DFT results

Within PET-OMAD-S+D3(BJ) (machine-learned potential), ordered In$_{0.5}$Ga$_{0.5}$Se [P$\bar{3}$m1, No. 164] ((0001) in-plane biaxial strain of -1.2%) is found to have an energy relative to the unstrained cell of 2.259 meV/atom and a mean in-plane stress, positive in tension of -1.248 GPa. AlCoPtNi [Pmmm] was studied in DFT (PBEsol), where its net magnetic moment equals 0.4 μB per atom. Within MACE-MPA-0 (machine-learned potential), CoNiSi$_2$As$_2$ [R3m, No. 160] is found to have a formation energy of -0.1 eV per atom. Within WC, orthorhombic dicalcium silicide is found to have a volume of 27 Å³ per atom. Within rev-vdW-DF2, PtPdSe4 [P21/c] (+3% biaxial strain in the (001) plane) (remark: doubtful) is found to have an energy relative to the unstrained cell of 10.55 meV/atom. Within DFT (r2SCAN), ordered Sc$_{0.5}$In$_{0.5}$N [R$\bar{3}$m, No. 166] is found to have a formation energy of -1.0 eV per atom. Within DFT (PBE), CaPbTi$_2$O$_6$ [P4/mmm, No. 123] is found to have a formation energy of -2.7 eV per atom. Within DFT (PBEsol), Cu2InScO4 [P2/m] is found to have a lowest optical phonon at the zone centre (negative if imaginary) of 39.60 cm⁻¹, a mean electronic relative permittivity of 5.727 and a long-wavelength refractive index (mean over directions) of 2.393. In$_6$P$_3$As$_2$Sb [P$\bar{4}$m2, No. 115] (under 8 GPa pressure) was studied in GFN1-xTB (tight binding), where its volume equals 25 Å³ per atom. Within SCAN, HfVN2 [P-6m2] (remark: doubtful: it includes the strain energy of another functional's geometry) is found to have a formation energy of -1.4 eV per atom. Li$_2$HfMoO$_6$ [R$\bar{3}$, No. 148] was studied in DFT-LDA, where its formation energy equals -2.9 eV per atom. Within DFT (PBE), HfGeSi4N8 [F-43m] is found to have a hole mass (harmonic mean over directions) of 1.331 m_e. LiLaTi$_2$O$_6$ [Pmm2, No. 25] was studied in DFT (r2SCAN) (remark: doubtful), where its mean electron effective mass equals 0.84 electron masses. Within r2SCAN+rVV10, Al$_3$B$_5$N$_6$P$_2$ [P3m1, No. 156] is found to have a calculated smallest direct gap of 0.359 eV. As measured, unstrained MnPS3 (monoclinic layered, antiferromagnetic, C2/m) has an ordered moment of 4.43 μB (for Mn, neutron powder diffraction). Within rev-vdW-DF2, manganese phosphorus trisulfide [C2/m, No. 12] (uniaxial strain ∥ [100]: -4.5%) is found to have a largest spin moment on one atom of 4.114 μB, an energy relative to the unstrained cell of 12.24 meV/atom and a uniaxial stress, positive in tension of -4.330 GPa. Measurements on AgAlSe2 (I-42d) find a volume of 23.83 Å³/atom (diffraction). Within DFT (PBE), chalcopyrite silver aluminum selenide is found to have a volume of 25 Å³ per atom. Within PBE+D3(BJ), TlGaSeTe [P-6m2] (-1.5% biaxial strain in the (0001) plane) is found to have a volume of 30 Å³ per atom. IrPt$_2$Ni$_5$Si$_8$ [Pm, No. 6] ((001) in-plane biaxial strain of +2.4%) was studied in DFT (PBEsol), where its longest distance from Ni to its first shell of neighbours equals 2.833 Å and its strain normal to the (001) plane equals -1.604 %. In experiments on Co (Fm-3m), a = 3.55 Å (β, fcc) and the density is 8.75 g/cm³ (β, fcc, 298 K). fcc cobalt was studied in DFT (PBEsol), where its lattice constant a equals 3.461 Å, its density equals 9.441 g/cm³ and its mean distance to the nearest neighbour equals 2.447 Å. Within GLLB-SC, Ca$_2$PI [R$\bar{3}$m, No. 166] (uniaxial strain ∥ [11$\bar{2}$0]: +1.2%) is found to have a hole mass (harmonic mean over directions) of 0.866 m_e. α-lithium aluminate (uniaxially strained by +2.4% along [1$\bar{1}$00], zero transverse strain) was studied in DFT (PBE), where its energy relative to the unstrained cell equals 5.537 meV/atom and its uniaxial stress, positive in tension equals 8.753 GPa. Within DFT (r2SCAN), ordered PtGe$_{0.25}$Si$_{0.75}$ [Pmc2$_1$, No. 26] (uniaxial strain ∥ [010]: -1%) is found to have an energy relative to the unstrained cell of 1.036 meV/atom and a uniaxial stress, positive in tension of -1.887 GPa. ordered Sn$_{0.2}$Si$_{0.8}$C [P3m1, No. 156] ((0001) in-plane biaxial strain of -0.8%) was studied in DFT (PBEsol), where its lattice constant a equals 3.149 Å, its lattice constant c equals 13.09 Å, its density equals 4.301 g/cm³, its mean distance to the nearest neighbour equals 1.897 Å, its shortest distance from Sn to its first shell of neighbours equals 2.046 Å and its longest distance from Sn to its first shell of neighbours equals 2.187 Å. Mg$_4$GeSiO$_8$ [P3m1, No. 156] was studied in PBE0@PBE, where its calculated smallest direct gap equals 6.577 eV. Within DFT (PBE), La3TlC [Pm-3m] is found to have a Poisson's ratio (Hill average) of 0.242, a longitudinal speed of sound in a polycrystal of 3.777 km/s, a transverse speed of sound in a polycrystal of 2.204 km/s and an elastic Debye temperature of 236.1 K. Within hybrid DFT (HSE06), TaMo$_3$S$_5$Se$_3$ [P3m1, No. 156] ((0001) in-plane biaxial strain of +3%) is found to have a net magnetic moment of 0.0 μB per atom. Within DFT (PBEsol), NaAgClBr [R3m, No. 160] ((0001) in-plane biaxial strain of +0.75%) is found to have a lattice constant a of 4.087 Å, a lattice constant c of 18.93 Å, a density of 4.478 g/cm³, a mean distance to the nearest neighbour of 2.796 Å, a shortest distance from Na to its first shell of neighbours of 2.795 Å and a longest distance from Na to its first shell of neighbours of 2.972 Å. Within DFT (PBEsol), Sc$_2$Nb$_2$AuCu [Cm, No. 8] ((001) in-plane biaxial strain of +0.75%) (remark: doubtful: the average over energy may be far from the value at the Fermi level itself, and can even change the other way) is found to have a density of states within about 0.2 eV of the Fermi level of 0.651 states/eV per atom. Within DFT (PBE), Ba2YCu5S6 [C2/m] (+0.75% biaxial strain in the (100) plane) is found to have a calculated smallest direct gap of 1.126 eV. Within DFT (PBE), HfW$_3$S$_4$O$_4$ [Cmmm, No. 65] ((001) in-plane biaxial strain of +1.5%) is found to have a calculated band gap of 0.0 eV. Ba$_3$GaPO$_7$ [P6$_3$mc, No. 186] was studied in DFT (r2SCAN), where its hole mass (harmonic mean over directions) equals 1.514 m_e. CaLaFeTiO$_6$ [F$\bar{4}$3m, No. 216] was studied in DFT (r2SCAN), where its formation energy equals -3.1 eV per atom.